* arsenic trifluoride in Ama2: HSE06+D3 V/N 17.1 Å3/atom
* Rh4CoPtAl6 in P4/mmm: AM05 calculated E_gap 0.00 eV
* Ni3AgSn2Sb in Cm: MACE-MPA-0 (machine-learned potential) E_f -0.11 eV atom⁻¹
* La4NiO8 in Cmmm: DFT-LDA (remark: doubtful: the cells may differ in a second way, such as a distortion that only some of them made, so their differences needn't come from the stated change) calculated E_gap 0.60 eV
* oxygen difluoride in Pnma, under 4 GPa pressure: DFT-LDA calculated lowest direct bandgap 2.008 eV
* ZnMg4SeTe4 in Imm2: MS1 (remark: doubtful: it includes the strain energy of another functional's geometry) E_f -0.92 eV atom⁻¹
* LiBa4TaNb2O12 in I4/mmm: MACE-MPA-0 (machine-learned potential) E_f -2.96 eV atom⁻¹
* gallium phosphate in P6222: DD-RSH-CAM calculated lowest direct bandgap 9.776 eV; vs observed: GaPO4 (P3121): band gap 7.1 eV
* TiPdGe in P-62m: r2SCAN meta-GGA lattice constant a 6.594 angstrom, cell parameter along the c axis 3.715 angstrom, ρ 8.080 g/cc, mean distance to the closest neighbouring atom 2.562 angstrom, shortest Ti–neighbor distance in the first coordination shell 2.716 angstrom, largest Ti–ligand distance in the first coordination shell 3.018 angstrom; vs observed: a = 6.603, c = 3.7 Å (293 K, diffraction)
* UAu2 in Cmmm, +1% biaxial strain in the (001) plane: DFT-LDA near-Fermi-level density of states (DOS, window half-width ≈ 0.4 eV) 1.666 states/eV per atom, energy relative to the unstrained structure 3.798 meV per atom, average of the two in-plane principal stresses (tension taken as positive) 3.170 GPa
* Mg2SnO3 in P2/m: DFT (PBEsol) E_f -1.96 eV atom⁻¹
* CoNi2Ag3Sn6 in Pm: HSE06 hybrid DFT (remark: doubtful: it includes the strain energy of another functional's geometry) E_f 0.15 eV atom⁻¹
* Au9CuNi2 in Cmmm, on the lattice of Au9CuAg2: r2SCAN+rVV10 near-Fermi-level density of states (DOS, window half-width ≈ 0.4 eV) 0.666 states/eV per atom
* Rb2HfClBr5 in I4mm: B3LYP calculated E_gap 4.73 eV
* RuO4 in C2/c: HSE06+D3 electron effective mass m* 2.35 m0
* MgPbBi2 in P4/mmm: optB88-vdW near-Fermi-level density of states (DOS, window half-width ≈ 0.2 eV) 0.519 states/eV per atom, average Fermi velocity 8.475 10⁵ m/s